First-principles data

1. AgV2O5 [Pna21]: r2SCAN+U calculated smallest direct band-gap energy Eg,dir 1.09 eV
2. IrTa2O7 [Pnma]: r2SCAN+rVV10 net magnetization 0.00 μB per atom
3. Ca3NbO5 [P-1]: r2SCAN (remark: the magnetic order is undecided) net magnetization 0.04 μB per atom
4. ScHf7NiPd9Sn8 [R3m]: r2SCAN G 47 GPa, elastic modulus 126 GPa
5. Y6Fe2Ga [Immm], (110)-oriented surface: r2SCAN vacuum work function 3.32 eV
6. In2SnS5 [P-1]: r2SCAN+rVV10 D_calc 4.41 g/cm^3, cohesive energy (E_coh) 3.62 eV atom⁻¹
7. CoF3 [C2/m]: HSE06 volume 13.2 A^3/atom [measured: CoF3 (R-3c): volume = 12.09 Å³/atom (diffraction)]
8. BaScCo3 [C2/m]: r2SCAN volume 24.5 A^3/atom